Calculated properties

* α-MnTe (P63/mmc): PBE (remark: not the ground state; doubtful) density of states within about 0.2 eV of the Fermi energy 0.661 states/eV per atom, mean Fermi speed 4.313 10⁵ m/s
* ordered Hf₀.₅Zr₀.₅GeO₄ (Amm2, orthorhombic), using the HfZrTi₂O₈ cell parameters: PBEsol electron effective mass 0.23 m_0
* NbW₃Se₃Te₅ (Pm, monoclinic): LDA calculated band gap 0.0 eV
* CoFeB (Ima2): PET-OMat-S (machine-learned potential) lowest q = 0 optical phonon frequency ν_opt (minus sign if imaginary) 158.9 cm⁻¹
* PbGe (I-4m2, tetragonal): PBE density ρ 8.799 g/cm^3, mean nearest-neighbor separation 2.980 Å, a-axis lattice constant 5.741 Å, unit cell dimension c 3.204 Å, Ge-site bond length averaged over the 6 nearest neighbours 3.055 Å
* Re (Fm-3m, cubic): optB88-vdW volume 15 Å3/atom [experiment: Re (P63/mmc): volume = 14.71 Å³/atom (diffraction)]
* RbCs₂Ge₃I₉ (P-3m1, trigonal): PBE electron effective mass 0.11 m_0
* GaAgSeTe (R3m, rhombohedral): PET-OMat-S (machine-learned potential) (remark: doubtful: it includes the strain energy of another functional's geometry) enthalpy of formation 0.0 eV/atom
* ordered Sn₀.₅Si₁.₅GeC (Cm, monoclinic), uniaxial strain ε = +1% along [001]: SevenNet-l3i5 (machine-learned potential) (remark: doubtful: it relaxed to a cell whose proportions differ from the given one's by over 8%) strain energy per atom 0.640 meV per atom, uniaxial normal stress (compression negative) 1.198 GPa
* Mg₂Li (P-3m1, trigonal), uniaxial strain ε = +2.25% along [11-20]: PBEsol calculated band gap 0.0 eV
* HfO₂ (P4₂/nmc, tetragonal), biaxially strained by -3% in the (110) plane, cell otherwise fixed: PBE calculated band gap 4.6 eV [experiment: unstrained HfO2 (monoclinic, P21/c): band gap = 5.8 eV]
* RuSrO₃ (I4/mcm, tetragonal), ε_biax = -3% in the (001) plane: PBEsol density of states within about 0.2 eV of the Fermi energy 0.605 states/eV per atom, spin polarisation of the electronic states near the Fermi level -8.58 %, max. atomic spin moment ms 0.660 Bohr magnetons [experiment: RuSrO3 (Pnma): ordered moment = 1.4 μB (for Ru, at a low temperature, by neutron diffraction, on a powder)]
* Al4Bi2AsSb (P-42m): PBEsol orientationally averaged effective hole mass (harmonic average) 0.066 m_0, VRH shear modulus G 27.38 GPa, VRH Young's modulus 69.80 GPa, elastic stiffness c11 76.68 GPa, elastic stiffness c12 39.50 GPa
* Hf3ZrS6Se2 (Cm), +2.4% biaxial strain in the (100) plane: PBE+D3(BJ) a-axis lattice constant 24.03 Å, b-axis length 3.726 Å, unit cell dimension c 6.436 Å, density ρ 5.839 g/cm^3, mean nearest-neighbor separation 2.576 Å, minimum first-shell distance around Hf 2.552 Å
* Ti₂ZrSr₃O₉ (Cmmm, orthorhombic), biaxially strained by -2.25% in the (001) plane, cell otherwise fixed: MACE-MPA-0+D3(BJ) (machine-learned potential) strain energy per atom 18.57 meV per atom, average in-plane stress (σxx + σyy)/2 (tensile > 0) -10.97 GPa
* Sn3SiC2 (P3m1), on the lattice of Ge3SiC2: LDA (remark: doubtful) density of states within about 0.2 eV of the Fermi energy 0.266 states/eV per atom
* LaCaNa₃Se₄ (P-43m, cubic): PBEsol (remark: without LO-TO splitting) maximum zone-center phonon frequency (no LO-TO splitting) 255 cm⁻¹
* L12 MnPt3 (Pm-3m): r2SCAN density of states within about 0.2 eV of the Fermi energy 0.698 states/eV per atom, mean Fermi speed 4.640 10⁵ m/s, spin polarisation of the electronic states near the Fermi level 21.11 %, max. atomic spin moment ms 4.061 Bohr magnetons [experiment: ordered moment = 3.72 μB (for Mn, Mn site, incompletely ordered alloy, polarized neutron diffraction)]
* NbTiSr₂O₆ (P4/mmm, tetragonal), uniaxial [100] strain of +3%, laterally clamped: PBEsol density of states within about 0.2 eV of the Fermi energy 0.204 states/eV per atom, strain energy per atom 11.22 meV per atom, uniaxial normal stress (compression negative) 9.492 GPa
* Rb (Im-3m): PBEsol calculated band gap 0.0 eV [experiment: band gap = 0 eV (a metal, no gap)]
* MgGeO₃ ilmenite: PBE mean electronic dielectric constant ε∞ 3.628, orientationally averaged refractive index in the long-wavelength limit 1.905, signed birefringence (nε − nω) -0.091 [experiment: MgGeO3 (phase not stated): refractive index = 1.759 (at 589 nm, greatest principal value)]
* CuAuBr₂ (P3m1, trigonal), using the AuCuCl₂ cell parameters: PBEsol0 calculated Eg^dir 1.402 eV
* GaScYN₃ (C2/m, monoclinic): optB88-vdW calculated band gap 0.7 eV
* TiMg₂GeO₆ (R3, rhombohedral), uniaxial strain ε = -0.5% along [0001]: rigid-ion Morse (force field) volume 10 Å3/atom